Simulation summary

[WC] hexagonal Zr3NiAgCuAl3 in #174: density of states within about 0.2 eV of the Fermi energy = 0.543 states/eV per atom
[r2SCAN meta-GGA] ZrNbN2 in P4/mmm, +2.25% shear strain between [110] and [001]: density of states within about 0.2 eV of the Fermi energy = 0.443 states/eV per atom, mean Fermi speed = 8.345 10⁵ m/s, energy difference ΔE with respect to the unstrained lattice = 1.806 meV/atom, τ_shear = 2.386 GPa
[OFR2] Ta3Mo in Cmcm, on the lattice of V3Mo: density of states within about 0.2 eV of the Fermi energy = 0.762 states/eV per atom
[r2SCAN meta-GGA] tetragonal BaMg in #123: density of states within about 0.2 eV of the Fermi energy = 0.827 states/eV per atom, mean Fermi speed = 5.250 10⁵ m/s, direction-averaged ω_p = 3.952 eV, ab-plane unscreened plasma frequency = 3.957 eV, Drude plasma frequency for light polarized along c = 3.943 eV, ⟨ρλ⟩ (orientational average) = 18.18 10⁻¹⁶ Ω m²
[r2SCAN meta-GGA] tetragonal Cd4SSe2Te in #99: density of states within about 0.2 eV of the Fermi energy = 0.093 states/eV per atom, Hill-averaged shear modulus G_H = 22.94 GPa, isotropic Young's modulus in the Voigt–Reuss–Hill (VRH) scheme = 60.30 GPa, elastic constant C11 = 106.2 GPa, elastic constant C12 = 46.22 GPa, elastic constant C13 = 44.41 GPa
[HISS] tetragonal SrAg2GaSi in #107: density of states within about 0.2 eV of the Fermi energy = 0.307 states/eV per atom
[SCAN+rVV10] SiPb in Ibam, on the lattice of SiSn (remark: doubtful): density of states within about 0.2 eV of the Fermi energy = 0.477 states/eV per atom
[DFT (PBEsol)] hexagonal Ca3Al4Sn2 in #189 (remark: doubtful): density of states within about 0.2 eV of the Fermi energy = 0.316 states/eV per atom
[r2SCAN+rVV10] trigonal MnHfN2 in #156, on the lattice of ZnHfN2: density of states within about 0.2 eV of the Fermi energy = 0.162 states/eV per atom, mean Fermi speed = 1.981 10⁵ m/s, spin polarisation of the electronic states near the Fermi level = 42.71 %, largest local magnetic moment (spin contribution) = 3.899 μ_B
[HSE06 hybrid DFT] hexagonal Hf4C2SiSn in #187: density of states within about 0.2 eV of the Fermi energy = 0.249 states/eV per atom
[vdW-DF-cx] tetragonal Y2ZnNiB2N2 in #115: density of states within about 0.2 eV of the Fermi energy = 0.343 states/eV per atom
[LAK] cubic Ba2FeWO6 in #225: density of states within about 0.2 eV of the Fermi energy = 0.209 states/eV per atom, spin polarisation of the electronic states near the Fermi level = -100 %, largest local magnetic moment (spin contribution) = 3.868 μ_B [measured: Ba2FeWO6 (I4/m): ordered moment 3.49 μB (for Fe, 10 K, neutron powder diffraction)]
[DFT-LDA] Ta3PtN in Pm-3m: density of states within about 0.2 eV of the Fermi energy = 0.728 states/eV per atom
[optB88-vdW] Pt2ZnGa2 in P-3m1: density of states within about 0.2 eV of the Fermi energy = 0.293 states/eV per atom
[SG4] VSn in I4/mmm: density of states within about 0.2 eV of the Fermi energy = 0.744 states/eV per atom, mean Fermi speed = 3.088 10⁵ m/s
[OFR2] hexagonal MgLaSn in #194: density of states within about 0.2 eV of the Fermi energy = 0.610 states/eV per atom
[DFT-LDA] tetragonal LuCoIn5 in #123: density of states within about 0.2 eV of the Fermi energy = 0.385 states/eV per atom
[rVV10] rhombohedral ZrTe2 in #166: density of states within about 0.2 eV of the Fermi energy = 0.303 states/eV per atom, mean Fermi speed = 4.525 10⁵ m/s
[HSE06 hybrid DFT] hcp Sn in P63/mmc: density of states within about 0.2 eV of the Fermi energy = 0.426 states/eV per atom
[HSE06 hybrid DFT] ZrHfNbN3 in P3m1, -2.25% biaxial strain in the (0001) plane: density of states within about 0.2 eV of the Fermi energy = 0.272 states/eV per atom, average in-plane normal stress (+ tensile, − compressive) = -10.88 GPa
[HSE06 hybrid DFT] orthorhombic TaRh2 in #63, on the lattice of TaPt2: density of states within about 0.2 eV of the Fermi energy = 0.563 states/eV per atom
[AM05] ZrNbAl6 in C2/m: density of states within about 0.2 eV of the Fermi energy = 0.287 states/eV per atom
[vdW-DF-cx] hexagonal ScTa5 in #189: density of states within about 0.2 eV of the Fermi energy = 1.233 states/eV per atom
[r2SCAN meta-GGA] tetragonal V5Mo2 in #139, on the lattice of Ta5Mo2: density of states within about 0.2 eV of the Fermi energy = 1.649 states/eV per atom
[HSE12] tetragonal Mg2Zr2Al in #139: density of states within about 0.2 eV of the Fermi energy = 0.501 states/eV per atom
[DFT-LDA] tetragonal TaRu5 in #123: density of states within about 0.2 eV of the Fermi energy = 0.997 states/eV per atom
[HSE06 hybrid DFT] CaPtNiSi2 in I-4m2: density of states within about 0.2 eV of the Fermi energy = 0.412 states/eV per atom
[HSE06 hybrid DFT] TiPtAl2 in P4/mmm: density of states within about 0.2 eV of the Fermi energy = 0.283 states/eV per atom, mean Fermi speed = 5.000 10⁵ m/s
[mBEEF] Ca3Si5 in P-62m: density of states within about 0.2 eV of the Fermi energy = 0.316 states/eV per atom
[WC] orthorhombic Cd3S2Se in #71: density of states within about 0.2 eV of the Fermi energy = 0.175 states/eV per atom
[DFT (PBEsol)] cubic Cd4LaY in #216: density of states within about 0.2 eV of the Fermi energy = 0.886 states/eV per atom, Hill-averaged shear modulus G_H = 30.85 GPa, isotropic Young's modulus in the Voigt–Reuss–Hill (VRH) scheme = 79.66 GPa, elastic constant C11 = 100.3 GPa, elastic constant C12 = 45.07 GPa, elastic constant C44 = 33.22 GPa
[r2SCAN meta-GGA] cubic Pt2Si in #225: density of states within about 0.2 eV of the Fermi energy = 0.545 states/eV per atom, mean Fermi speed = 5.309 10⁵ m/s, direction-averaged ω_p = 6.654 eV, ⟨ρλ⟩ (orientational average) = 8.972 10⁻¹⁶ Ω m²